Computed values

At the HSE06@PBE level, trigonal SrGaSnH (space group P3m1) (+3% uniaxial deformation along [0001]) shows a calculated minimum direct band gap of 1.111 eV. At the PBEsol level, BeH2 (space group P42/mnm) shows an atomic volume of 5.6 Å³/atom. Measurements on BeH2 (Ibam) find a volume of 8.09 Å³/atom (diffraction). At the optB88-vdW level, hexagonal close-packed Re (under 5 GPa) (remark: doubtful) shows a Fermi-surface average of v_F of 5.149 10⁵ m/s. At the PET-OMAD-S (machine-learned potential) level, tetragonal Ti₂Pt₂GeSi (space group P-4m2) (+6.75% [001]/[110] shear strain) shows a strain energy of 21.00 meV atom⁻¹ and a shear stress of 5.932 GPa. At the PBEsol level, cubic Na₄IF₃ (space group Pm-3m) shows an electron effective mass of 0.45 mₑ. At the PBE level, hexagonal diamond Si ((10-10) in-plane biaxial strain of -3%) shows an atomic volume of 19.6 Å³/atom. In the lab, unstrained Si (Fd-3m) shows a volume of 20.02 Å³/atom (300 K, diffraction). At the PET-OMAD-S (machine-learned potential) level, hexagonal Ag₂CuIn (space group P-6m2) shows a shear modulus (VRH average) of 32.09 GPa, an E_VRH of 86.49 GPa, a C11 of 129.8 GPa, a C12 of 82.86 GPa, a C13 of 70.76 GPa and a C33 of 142.9 GPa. According to revTPSS, AlGaF6 (space group R-3) has an excess enthalpy over a mechanical mixture of R-3c AlF₃ and R-3c GaF₃ of 6.109 meV atom⁻¹.